First-principles data

formula  symmetry  system  theory  remark  result  measured
NaMoCl6  #148  -  PET-OMat-S (machine-learned potential)  without LO-TO splitting  highest Γ-point phonon frequency 345 cm-1  -
In4P2AsSb  #156  -  HSE06  -  E_f -0.3 eV per atom  -
Ba4HfGe3O12  #123  -  GW (G0W0 from HSE06)  -  calculated direct band gap 3.942 eV  -
AuIn4AlSe8  #111  -  r2SCAN  -  E_f -0.7 eV per atom  -
SiSn  #8  pressurized to 6 GPa  PET-OMat-S (machine-learned potential)  without LO-TO splitting  highest Γ-point phonon frequency 487 cm-1  -
In3NP2  C222  -  HSE06  -  E_f -0.1 eV per atom  -
SrPdCd4  #187  lattice parameters set to SrPdAg4 values  HISS+SOC  -  DOS within ~0.2 eV of EF 0.418 states/eV per atom  -
Rh2Co3Ni  #12  uniaxial strain ε = +2% along [001]  AM05  -  DOS within ~0.2 eV of EF 1.394 states/eV per atom; near-EF spin polarization -28.32 %; maximum site-projected spin moment 1.828 μB  -
Li2AgAs  #194  -  r²SCAN+SOC  -  average volume per atom 17 Å³/atom  -
La2Fe2Al2C  C2/m  -  HISS  -  DOS within ~0.4 eV of EF 0.285 states/eV per atom  -
Ag2ZnSiO4  Pc  +3% biaxial strain in the (001) plane, other dimensions held  PBEsol  -  calculated direct band gap 0.545 eV  -
Sr2CuAgP2  #187  -  PET-OMat-S (machine-learned potential)  -  E_f -0.8 eV per atom  -
KSrI3  #63  pressurized to 4 GPa  r2SCAN  -  frequency of the lowest Γ-point optical mode (negative values denote imaginary frequencies) 22.01 cm-1; average high-frequency dielectric constant 3.574; long-wavelength refractive index n∞ averaged over polarisation directions 1.891  -
HfSn2O6  #162  uniaxial strain ε = +2.4% along [0001]  PET-MAD-S 1.6+D3(BJ) (machine-learned potential)  without LO-TO splitting  highest Γ-point phonon frequency 730 cm-1  -
BaTe3  C2/m  -  r²SCAN+D3(BJ)  -  calculated electronic band gap 0.0 eV  -
SrCu2O3  #65  pressurized to 5 GPa  mBEEF  -  DOS within ~0.4 eV of EF 0.291 states/eV per atom  -
Hf2CSb  #166  -  r2SCAN  -  electron-phonon resistivity at 300 K 33 uOhm cm  -
β-cristobalite-type GeO2  #122  +1% biaxial strain parallel to (001)  HSE06  -  calculated direct band gap 5.983 eV  unstrained GeO2 (rutile, P42/mnm): band gap = 4.68 eV (10 K, optical absorption)
Mg2Zn3CdSe4Te2  Cm  -  PBEsol  -  average volume per atom 26 Å³/atom  -
YScO2S  P4mm  -  DSH  -  calculated electronic band gap 5.2 eV  -
Y4GaAs5  Imm2  -  PBEsol  -  isotropic shear modulus μ (Hill approximation) 4.52 GPa; Young's modulus E in the Hill approximation 13.08 GPa; Poisson's ratio νH in the Hill approximation 0.449; isotropic aggregate VP 3.345 km/s; transverse wave speed cT in a polycrystalline solid 1.018 km/s  -
TaCuZn2  P4/mmm  -  r2SCAN  -  ρλ figure of merit for basal-plane transport 8.793 10⁻¹⁶ Ω m²; product of resistivity and electron mean free path along the c direction 15.74 10⁻¹⁶ Ω m²  -
LuY2Cu  P4/mmm  -  SevenNet-0 (machine-learned potential)  without LO-TO splitting  highest Γ-point phonon frequency 133 cm-1  -
AgBSeS  #9  -  PBEsol0  -  average volume per atom 21 Å³/atom  -
HgCd3STe3  #160  -  B3LYP  -  calculated electronic band gap 0.9 eV  -
Sn3Ge2C  #119  uniaxial strain ε = -2% along [001]  HSE06  -  calculated electronic band gap 0.0 eV  -
YLiO2  P63/mmc  -  LDA+U  -  average high-frequency dielectric constant 3.481; long-wavelength refractive index n∞ averaged over polarisation directions 1.866; double refraction (ne − no) -0.239  -
Hf2TiSe3S3  #1  -  PET-MAD-S 1.6 (machine-learned potential)  doubtful: it includes the strain energy of another functional's geometry  enthalpy of mixing ΔH_mix from the R-3 end members Hf2TiSe6 and Hf2TiS6 2.097 meV/atom  -
CaMg2P2O8  #147  -  HSE06  -  calculated direct band gap 6.804 eV  -
LiNbO3-type MgTiO3  #161  uniaxial strain ε = +1% along [11-20]  r2SCAN  without LO-TO splitting  highest Γ-point phonon frequency 793 cm-1  unstrained MgTiO3 (R-3): highest zone-centre phonon = 714 cm⁻¹ (powder, 293 K, Raman spectroscopy)
Be2GeTiP4  #82  -  HSE06  -  electron effective mass m* 0.43 mₑ  -
Pb5S3Te2  #119  -  PBEsol  -  average volume per atom 34 Å³/atom  -